Crystal & Symmetry & System & Functional & Remark & Result & measured \\
\hline
HfZr3CN3 & Pm-3m & - & GGA-PBEsol & - & bulk resistivity at room temperature 13.1 μΩ-cm & - \\
chalcopyrite silver indium selenide & I-42d & - & PET-OMAD-S (machine-learned potential) & - & V/N 27.3 Å³ per atom & volume = 27.27 Å³/atom (diffraction) \\
tetragonal BaSc2Ag3 & P4/mmm & - & vdW-DF2 & - & heat of formation -0.28 eV per atom & - \\
RbIn2ClBr2 & I4/mmm & - & GGA-PBEsol & without LO-TO splitting & ω_max(Γ) 122 1/cm & - \\
rhombohedral ordered In0.25Al0.75P0.5As0.5 & R3m & P = 6 GPa & GGA-PBEsol & - & V/N 21.3 Å³ per atom & - \\
rhombohedral TlAlPAs & R3m & - & GGA-PBEsol & - & V/N 24.9 Å³ per atom & - \\
Cu6SnSb & Fm-3m & - & r²SCAN & - & bulk resistivity at room temperature 7.5 μΩ-cm & - \\
trigonal CdZn2Se3 & P3m1 & P = 1.5 GPa & GGA-PBEsol & - & V/N 23.6 Å³ per atom & - \\
CO2 & Pna21 & - & HSE & doubtful: it includes the strain energy of another functional's geometry & heat of formation -0.94 eV per atom & - \\
KTlCd2F4Cl2 & I4mm & at 1 GPa & GGA-PBEsol & - & lowest ω_opt(Γ) (< 0 if imaginary) 53.78 1/cm & - \\
BeMg3O4 & I-42m & - & GGA-PBEsol & - & effective mass of electrons 0.36 mₑ & - \\
monoclinic Sc6AsPS4 & C2/m & - & PET-MAD-S 1.6 (machine-learned potential) & - & heat of formation -1.99 eV per atom & - \\
BaCa & P-3m1 & - & r²SCAN & - & electronic density of states near the Fermi level (within about 0.2 eV) 1.451 states/eV per atom; directionally averaged bare plasma frequency 2.646 eV; ωp (basal plane) 2.777 eV; unscreened plasma frequency along c 2.364 eV; direction-averaged ρλ 26.08 10⁻¹⁶ Ω m²; basal-plane ρλ 24.32 10⁻¹⁶ Ω m² & - \\
rhombohedral In2Ga5P3As4 & R3m & - & vdW-DF3-opt2 & doubtful: it includes the strain energy of another functional's geometry & heat of formation -0.30 eV per atom & - \\
tetragonal ordered Hg0.2Cd0.8Se & I-4 & - & HSEsol & - & theoretical band-gap energy 1.00 eV & - \\
tetragonal W4Nb3 & I4/mmm & - & HSE & without LO-TO splitting & ω_max(Γ) 269 1/cm & - \\
rhombohedral Nb2WB6 & R-3m & - & DFT-LDA & - & electronic density of states near the Fermi level (within about 0.2 eV) 0.395 states/eV per atom & - \\
Ti2PtPdIn2 & P-6m2 & - & GGA-PBEsol & - & heat of formation -0.54 eV per atom & - \\
Sr5CaAg4Zn2 & C2/m & - & r²SCAN & - & average distance between Ca and its 8 nearest neighbours 3.279 angstrom; average distance between Sr and its 8 nearest neighbours 3.356 angstrom & - \\
rhombohedral BaAl2PbO6 & R-3 & - & GGA-PBEsol & - & heat of formation -2.37 eV per atom & - \\
Zn2AlBiO6 & R3 & - & DFT-LDA & doubtful & ε∞ (isotropic average) 5.506; directionally averaged long-wavelength refractive index 2.347 & - \\
orthorhombic Hf2PtAl3 & Cmmm & - & HSE & - & bulk modulus B0 138 GPa & - \\
La2Y2Ge2O & I4/mmm & - & GGA-PBEsol & - & lowest ω_opt(Γ) (< 0 if imaginary) 78.17 1/cm; ρab (phonon-limited, 300 K) 151.4 μΩ-cm; phonon-limited resistivity along the c axis at 300 K 177.4 μΩ-cm; λ 0.740; mean free path of electrons at 300 K 1.565 nm & - \\
cubic MnRuNiAl & F-43m & ε_[001] = +0.75%, uniaxial & r²SCAN+rVV10 & - & V/N 12.6 Å³ per atom & - \\
orthorhombic BaLaNaS3 & Cmcm & - & EV93 & - & effective mass of electrons 0.76 mₑ & - \\
NbTa2VC2 & Pm & - & r²SCAN & - & average nearest-neighbor distance at the 3-coordinate Nb site 2.200 angstrom & - \\
monoclinic ordered NaAlS1.5Te0.5 & C2 & - & HSE & - & theoretical Eg (direct) 4.136 eV & - \\
cubic Sc2IrCu & Fm-3m & - & GGA-PBEsol & - & V/N 16.3 Å³ per atom & - \\
WC-type niobium nitride & - & ε_[11-20] = -2%, uniaxial & r²SCAN+D3(BJ) & - & electronic density of states near the Fermi level (within about 0.2 eV) 0.081 states/eV per atom; E_strained − E_unstrained 7.463 meV atom⁻¹; uniaxial normal stress (compression negative) -11.50 GPa & - \\
orthorhombic tridymite (silica) & C2221 & P = 1.5 GPa & HSE & - & V/N 14.4 Å³ per atom & SiO2 (C2221) at ambient pressure: volume = 15.08 Å³/atom (diffraction) \\
tetragonal zinc silicate & I-42m & - & SevenNet-0+D3(BJ) (machine-learned potential) & - & V/N 12.6 Å³ per atom & Zn2SiO4 (R-3): volume = 12.52 Å³/atom (diffraction) \\
CsCl-type YIn & - & - & HSE & - & theoretical band-gap energy 0.00 eV & - \\